Calculated properties

With rVV10, we obtain for AsSeCl (P3m1, trigonal) (under 4 GPa pressure) a calculated Eg of 0.83 eV. Calculations on CsHF (C2/m, monoclinic) (under 1.5 GPa pressure) with HSE06 yield a calculated Eg of 7.33 eV. With MS0, we obtain for LuCuSi (P63mc) a calculated Eg of 0.00 eV. With HSE06, we obtain for Sr3As2 (P-3m1) a calculated Eg of 1.14 eV. With DD-r2SCANH, we obtain for half-Heusler TiIrAs (under 8 GPa pressure) a calculated Eg of 1.60 eV. Calculations on RuCuTi₂ (Fm3̄m, cubic) with HSE12s yield a calculated Eg of 0.00 eV. With HSE06, we obtain for ordered Mg₀.₇₅Cd₀.₂₅Te₀.₂₅S₀.₇₅ (R3m, rhombohedral) (uniaxially strained by +0.5% along [112̄0]) a calculated Eg of 2.49 eV. With HSE06, we obtain for Rb₃P (P6₃/mmc, hexagonal) a calculated Eg of 0.44 eV. With HSE06, we obtain for ordered Cu₂Sn₀.₅Si₀.₅S₃ (Cm, monoclinic) (-3.6% (001) biaxial strain) a calculated Eg of 1.39 eV. When unstrained Cu2Sn0.5Si0.5S3 (alloy, Cc) is measured, the band gap is 1.4 eV. With TASK, we obtain for Hg2Zn4SeTe5 (P3m1) a calculated Eg of 0.67 eV. With M11-L, we obtain for beta-Ga2O3 (C2/m) (-1% uniaxial strain along [010]) a calculated Eg of 2.72 eV. In the lab, unstrained Ga2O3 (C2/m) shows a band gap of 4.8 eV (approximate). With HSE12s, we obtain for MgCdPbZnSe₄ (I4̄, tetragonal) (uniaxially strained by -1% along [110]) a calculated Eg of 1.90 eV. With HSE06, we obtain for Cs₂RbGaF₆ (C2/m, monoclinic) a calculated Eg of 8.55 eV. With HSE06, we obtain for Ti2W2Co2CuPt (Fmmm) a calculated Eg of 0.00 eV. Calculations on Mo₅Ru₃ (Cmmm, orthorhombic) with HSE06 yield a calculated Eg of 0.00 eV. Calculations on LaY₂Ga (P4/mmm, tetragonal) with HSE06 yield a calculated Eg of 0.00 eV. Calculations on TlCdRhCl₆ (P312, trigonal) (+1% (101̄0) biaxial strain) with PBEsol yield a calculated Eg of 1.56 eV. Calculations on Li₂YScSeS₃ (Pm, monoclinic) with M06-HF yield a calculated Eg of 7.32 eV. With MS0, we obtain for HfIr2Zn (Fm-3m) a calculated Eg of 0.00 eV. Calculations on HfGa₃ (Fmmm, orthorhombic) with rMS-RPBEl yield a calculated Eg of 0.00 eV. Calculations on Sr2CrNbO6 (C2/m) (at 4 GPa) with HSE06 (remark: not the ground state) yield a calculated Eg of 3.21 eV. In experiments on Sr2CrNbO6 (Fm-3m) at ambient pressure, the band gap is 2.36 eV (diffuse reflectance). With r2SCAN+D4, we obtain for Au (Fm-3m) (-0.75% uniaxial strain along [111]) a calculated Eg of 0.00 eV. In experiments on unstrained Au (Fm-3m), the band gap is 0 eV (a metal, no gap). With HISS, we obtain for chalcopyrite ZnSiN₂ (under 15 GPa pressure) a calculated Eg of 5.34 eV. With HSE06, we obtain for BeZn2CdSeTe3 (Pm) (at 2 GPa) a calculated Eg of 1.85 eV.